According to DFT (PBEsol), Mg3Bi2 (space group C2/m) has a Debye temperature from elastic constants of 179.4 K. As measured, Mg3Bi2 (P-3m1) has a Debye temperature of 175 K (single crystal, calorimetric, T^3 term of low-temperature heat capacity).

According to DFT (PBEsol), AlB2-type scandium diboride (pressurized to 10 GPa) has a Debye temperature from elastic constants of 1172 K. As measured, ScB2 (P6/mmm) at ambient pressure has a Debye temperature of 790 K (calorimetric).

At the DFT (PBEsol) level, cubic MgPb3Se4 (space group Pm-3m) shows a Debye temperature from elastic constants of 226.3 K.

According to DFT (PBEsol), tetragonal Ga3N2As (space group I-4m2) has a Debye temperature from elastic constants of 420.3 K.

At the DFT (PBEsol) level, wurtzite cadmium sulfide shows a Debye temperature from elastic constants of 217.9 K. In experiments on it, the Debye temperature is 220 K (wurtzite).

According to DFT (PBEsol), Pb3STe2 (space group P-3m1) has a Debye temperature from elastic constants of 195.6 K.

At the DFT (PBEsol) level, tetragonal GaYN2 (space group P-4m2) shows a Debye temperature from elastic constants of 341.7 K.

At the PET-OMAD-S (machine-learned potential) level, Mg2AgAu (space group P4/mmm) shows a Debye temperature from elastic constants of 244.0 K.

At the DFT (PBEsol) level, trigonal BAlP2 (space group P3m1) shows a Debye temperature from elastic constants of 685.8 K.

According to DFT (PBEsol), trigonal Ga2NP (space group P3m1) has a Debye temperature from elastic constants of 449.9 K.

According to DFT (PBEsol), hcp Hf (space group P63/mmc) has a Debye temperature from elastic constants of 241.9 K. Experiment gives it a Debye temperature of 252 K (compiled low-temperature limit).

According to r2SCAN meta-GGA, rhombohedral VNbCS (space group R3m) has a Debye temperature from elastic constants of 541.2 K.

According to DFT-LDA, trigonal TaHfC2 (space group P-3m1) has a Debye temperature from elastic constants of 521.2 K.

According to r2SCAN meta-GGA, trigonal HfNbN (space group P3m1) has a Debye temperature from elastic constants of 455.2 K.

According to PET-OMAD-S (machine-learned potential), monoclinic magnesium arsenide (Mg3As2) (space group C2/m) has a Debye temperature from elastic constants of 318.3 K.

According to DFT (PBEsol), β-lithium aluminide (space group Fd-3m) has a Debye temperature from elastic constants of 581.3 K.

According to DFT (PBEsol), In3AlP4 (space group P3m1) has a Debye temperature from elastic constants of 325.0 K.

At the DFT (PBEsol) level, rhombohedral LiAg (space group R-3m) shows a Debye temperature from elastic constants of 193.6 K.

According to DFT (PBEsol), aluminum nitride (AlN) has a Debye temperature from elastic constants of 917.3 K. Experimentally, it has a Debye temperature of 950 K (wurtzite, 0 K, calorimetric).

According to DFT (PBEsol), TiMoN2 (space group P-6m2) has a Debye temperature from elastic constants of 858.5 K.

At the PET-OMAD-S (machine-learned potential) level, delafossite copper scandium oxide (space group R-3m) shows a Debye temperature from elastic constants of 377.4 K.

At the DFT (PBEsol) level, hexagonal AgAl (space group P-6m2) shows a Debye temperature from elastic constants of 302.6 K.

At the DFT (PBEsol) level, trigonal TaMo2 (space group P-3m1) shows a Debye temperature from elastic constants of 380.1 K.

At the r2SCAN meta-GGA level, cubic AgCuSn (space group F-43m) shows a Debye temperature from elastic constants of 209.8 K.